MgRu6Ga5 (Immm) / DFT (r2SCAN) / cell volume per atom: 14 Å³/atom
Zn2AuMg (I-4m2, #119) / DFT (r2SCAN) / cell volume per atom: 16 Å³/atom
Sr2Ni3PtSn4 (P-4m2) / DFT (r2SCAN) / cell volume per atom: 21 Å³/atom
Gd2OSe2 (Pnma, #62) / DFT (r2SCAN) / cell volume per atom: 23 Å³/atom; vs measured: volume = 22.22 Å³/atom (153 K, diffraction)
Ti3Fe2Al3 (P-62m) / DFT (r2SCAN) / cell volume per atom: 15 Å³/atom
ScCeGe (I4/mmm, #139) / DFT (r2SCAN) / cell volume per atom: 25 Å³/atom
C5H4AgN5O4 (P21/c, #14) / r2SCAN+rVV10 / cell volume per atom: 11 Å³/atom
Al6Ag3Ni (Pnnm, #58) / DFT (r2SCAN) / cell volume per atom: 16 Å³/atom
Ti2Mn6Ca7SrO22 (P1, #1) / r2SCAN+U / cell volume per atom: 12 Å³/atom
NbScO4 (C2/c, #15) / DFT (r2SCAN) / cell volume per atom: 11 Å³/atom
UThNa2N4 (P2/m, #10) / DFT (r2SCAN) / cell volume per atom: 16 Å³/atom
Li2MgZnCl6 (R3) / DFT (r2SCAN) / cell volume per atom: 20 Å³/atom